| formula | space group | case | expt. | functional | remark | result |
|---|---|---|---|---|---|---|
| wurtzite ZnS | P63mc | -1% biaxial strain in the (10-10) plane | unstrained ZnS (P63mc): volume = 19.81 Å³/atom (diffraction) | DFT-PBE | - | volume per atom 20.0 Å3/atom |
| AgAu3InBi | P-6m2 | - | - | PET-OMat-S (machine-learned potential) | without LO-TO splitting | highest-frequency Γ mode without LO–TO splitting 137 1/cm |
| SiGeN2O | Cc, No. 9 | under uniaxial strain of -1% in the [100] direction | - | DFT-PBE | - | m_e* 0.43 m_e |
| Sc2O3 | R-3c, No. 167 | - | - | PET-MAD-S 1.6 (machine-learned potential) | - | single-crystal elastic constant C44 93.17 GPa |
| PbSiP2 | R3m | - | - | PBE+D3(BJ) | - | ΔH_f 0.09 eV atom⁻¹ |
| Mn2CoNiP2 | Pmn2_1, No. 31 | - | - | DFT-PBEsol | - | cell length a 3.412 Å; b lattice parameter 5.775 Å; lattice parameter c 6.619 Å; mass per unit volume 7.370 g cm⁻³; mean nearest-neighbour distance 2.218 Å; shortest Co–X distance (X in the first shell) 2.153 Å |
| Ag3Cl2Br | I4/mmm, No. 139 | - | - | DFT-PBE | - | single-crystal elastic constant C13 30.34 GPa; single-crystal elastic constant C33 62.65 GPa; single-crystal elastic constant C44 3.38 GPa; Hill-averaged Poisson ratio 0.423; aggregate compressional wave velocity V_P 2.955 km s⁻¹; speed of sound (shear waves, polycrystal) 1.081 km s⁻¹ |
| trigonal Se | P3_121, No. 152 | - | - | hybrid DFT (HSE06) | doubtful: it includes the strain energy of another functional's geometry | ΔE relative to P3221 -0.40 meV atom⁻¹ |
| ScGaO3 | R32, No. 155 | +1.2% equibiaxial strain in (0001) | - | DFT-PBE | - | energy relative to the unstrained structure 3.539 meV atom⁻¹; direction-averaged in-plane stress σ_ip (positive for tension) 4.242 GPa |
| TiSiC2 | P6_3mc, No. 186 | +0.8% equibiaxial strain in (11-20) | - | PET-MAD-S 1.6+D3(BJ) (machine-learned potential) | - | volume per atom 11.7 Å3/atom |
| CaZnO2 | P3m1, No. 156 | +1% equibiaxial strain in (0001) | - | DFT-PBEsol | - | energy relative to the unstrained structure 1.789 meV atom⁻¹; direction-averaged in-plane stress σ_ip (positive for tension) 2.714 GPa |
| Ag | Fm-3m | - | bulk modulus = 103.6 GPa (single crystal, from (C11+2C12)/3, ultrasonic) | DFT-PBE | - | incompressibility 91 GPa |
| Ag3In3Bi2 | Pm, No. 6 | - | - | DFT-PBEsol | - | volume per atom 23.8 Å3/atom |
| SiGe | P3m1, No. 156 | - | - | SevenNet-0 (machine-learned potential) | - | Voigt–Reuss–Hill shear modulus 31.46 GPa; Young's modulus (Voigt–Reuss–Hill average) 82.21 GPa; single-crystal elastic constant C11 111.2 GPa; single-crystal elastic constant C12 49.54 GPa; single-crystal elastic constant C13 46.26 GPa; single-crystal elastic constant C33 131.6 GPa |
| 2H Cu3Al martensite | - | -3% equibiaxial strain in (001) | - | rSCAN | - | density of states N(E) averaged over approximately E_F ± 0.2 eV 0.270 states/eV per atom |
| CdHgSe2 | P3m1 | -2.4% uniaxial strain along [1-100] | - | PET-OMAD-S (machine-learned potential) | - | lowest Γ-point phonon frequency excluding acoustic modes (imaginary reported as negative) 24.06 1/cm |